First-principles data

According to GGA-PBEsol, Al4PAs2Sb [P3m1, trigonal] has a volumetric mass density of 3.586 g/cm³, an average nearest-neighbor distance ⟨dNN⟩ of 2.457 Å, an a-axis length of 4.053 Å, a length of lattice vector c of 13.36 Å and a mean bond length between the Al site and its 4 nearest neighbours of 2.492 Å. At the GGA-PBE level, LiInOTe [Pmm2, orthorhombic] (biaxially strained by -0.75% in the (001) plane) shows an a-axis length of 3.729 Å, a unit-cell edge length b of 4.107 Å, a length of lattice vector c of 5.748 Å, a volumetric mass density of 5.005 g/cm³, an average nearest-neighbor distance ⟨dNN⟩ of 2.315 Å and a minimum first-shell coordination distance d_min of O of 2.157 Å. At the DFT-LDA level, caesium lead chloride [Pnma, orthorhombic] (cell parameters taken from CsPbBr3) shows a computed minimum direct band gap of 3.257 eV. According to r2SCAN meta-GGA, δ-niobium(III) nitride has a mean density of states in a window of roughly ±0.2 eV centred on EF of 0.478 states/eV per atom and a ⟨vF⟩ of 8.497 10⁵ m/s. According to GGA-PBE, YIn2GaO6 [R3, rhombohedral] has a volumetric mass density of 6.331 g/cm³, an average nearest-neighbor distance ⟨dNN⟩ of 2.084 Å, an a-axis length of 5.498 Å, a length of lattice vector c of 14.56 Å and a mean bond length between the Y site and its 6 nearest neighbours of 2.295 Å. According to PBE+D3(BJ), TaW3S6Te2 [P3m1] (+1.5% uniaxial strain along [1-100], other dimensions held) has an average nearest-neighbor distance ⟨dNN⟩ of 2.483 Å, a minimum first-shell coordination distance d_min of S of 2.408 Å and a maximum first-shell bond length around sulfur of 2.440 Å. At the GGA-PBEsol level, Co2PtMn [Pmmm, orthorhombic] (remark: not the ground state) shows an atomic volume of 11.5 Å^3/atom. According to GGA-PBE, NaZnP [P4/nmm, tetragonal] (remark: doubtful: it includes the strain energy of another functional's geometry) has a formation energy of -0.42 eV atom⁻¹. At the EAM (force field) level, Ti2Ag [I4/mmm] (+2% biaxial strain in the (001) plane) shows an atomic volume of 18.1 Å^3/atom. According to rev-vdW-DF2, MgTiO3 [P4mm] has an atomic volume of 12.5 Å^3/atom. Measurements on MgTiO3 (R-3) find a volume of 10.25 Å³/atom (diffraction). According to MACE-MPA-0 (machine-learned potential), tritin tetranitride [I-43d, cubic] has an atomic volume of 15.5 Å^3/atom. At the r2SCAN meta-GGA level, Ag2YInTe4 [I-4, tetragonal] shows a formation energy of -0.63 eV atom⁻¹. According to GGA-PBEsol, CsLiMoS4 [F-43m, cubic] has a conduction-band effective mass of 3.11 m₀. According to AM05, ordered MnSe0.5Te0.5 [P-6m2, hexagonal] (-2.4% [0001] uniaxial strain) has a magnetic moment per atom of 0.00 μB per atom. According to r2SCAN meta-GGA, hcp zinc metal [P63/mmc, hexagonal] has an atomic volume of 14.3 Å^3/atom. Measurements on it find a volume of 15.21 Å³/atom (diffraction). At the MACE-MPA-0 (machine-learned potential) level, TaSbS5 [I4mm, tetragonal] shows a lowest optical phonon frequency at Γ (imaginary shown as negative) of -75.02 cm-1. At the PET-OMAD-S (machine-learned potential) level, TaNb [R-3m] (remark: without LO-TO splitting) shows a maximum zone-center phonon frequency (no LO-TO splitting) of 199 cm-1. According to TPSS, ordered Mg0.75Zn0.25Te [P-43m, cubic] (biaxially strained by -1% in the (111) plane) has an atomic volume of 32.5 Å^3/atom. At the HSE06@PBE level, Al2BN3 [P3m1, trigonal] (at 2 GPa) shows a computed minimum direct band gap of 6.011 eV. According to AM05, ordered Mg0.2Zn0.8O [R3m, rhombohedral] has a computed electronic band gap of 0.99 eV. When Mg0.2Zn0.8O (wurtzite, P63mc) is measured, the band gap is 3.58 eV (film, 300 K, UV-Vis transmittance and reflectance). At the MS2 level, TiWRh2 [P4/mmm] shows a formation energy of -0.42 eV atom⁻¹. At the DFT-LDA level, TlAl2P3 [I-4m2, tetragonal] shows a conduction-band effective mass of 0.13 m₀. According to r2SCAN meta-GGA, pyrochlore AgTaO3 [Fd-3m] has a Hill-averaged Poisson ratio of 0.291, a polycrystalline longitudinal elastic wave velocity vl of 5.454 km/s, an isotropic aggregate VS of 2.962 km/s and an elastic Debye temperature θD of 406.9 K. At the AM05 level, Ti3CoPd2Ge3 [Amm2, orthorhombic] shows a mean density of states in a window of roughly ±0.2 eV centred on EF of 0.770 states/eV per atom.